DFT results

compound, symmetry, case, functional, remark, result, expt.
Sr₂TiFeO₆, Fm3̄m, "uniaxial ε_[110] = +3%, ε_⊥ = 0", vdW-DF2, doubtful, magnetic moment 0.39 μ_B/atom, -
Hg3AsSe4I, -, "sheet, +2% biaxial strain in its plane", SevenNet-l3i5 (machine-learned potential), -, E(ε) − E(0) 3.112 meV per atom; average in-plane stress (tensile positive) 0.415 N/m, -
ZnSn₂GeO₄, Cm, at 8 gigapascals, HSEsol, -, computed minimum direct energy gap 1.819 eV, -
Cs2TlBiBr6, Fm-3m, -, revPBE, -, computed minimum direct energy gap 1.766 eV, -
Cd₅ZnS₅Se, P2, -3% axial strain in the [001] direction, DFT-r2SCAN, -, V/N 24.7 Å³ per atom, -
2H-NbS2, P63/mmc, -, PBE+D3(BJ), -, lowest zone-centre optic mode frequency (negative when imaginary) 20.37 cm^-1, -
SiO2, I41/amd, -, DFT-PBE, -, computed minimum direct energy gap 6.420 eV, "SiO2 (P42/mnm): optical gap = 8.75 eV (single crystal, 290 K, optical absorption threshold)"
Li4SbNbO6, C2, -, MACE-MPA-0 (machine-learned potential), without LO-TO splitting, maximum zone-center phonon frequency (no LO-TO splitting) 595 cm^-1, -
Sc₂GaN₃, P3̄m1, ε_biax = -0.5% in the (0001) plane, DFT-PBEsol, -, V/N 10.5 Å³ per atom, -
HgO, P6₃mc, -, DFT-PBEsol, -, V/N 17.5 Å³ per atom, HgO (Imm2): volume = 16.13 Å³/atom (diffraction)
Sn₄S₃Se₅, Cm, Cm atomic arrangement with 33% mixed pairs, r2SCAN+D3(BJ), doubtful: it includes the strain energy of another functional's geometry, "E − E(Cm order, 46% unlike pairs) 2.157 meV per atom", -
MgInAlO4, R3m, -, SevenNet-l3i5 (machine-learned potential), -, "elastic stiffness constant C44 64.11 GPa; Poisson's ratio from the Hill-averaged bulk and shear moduli 0.321; speed of sound (longitudinal, polycrystalline) 7.016 km s⁻¹; polycrystalline transverse sound velocity 3.604 km s⁻¹; Debye temperature from elastic constants 531.8 K", -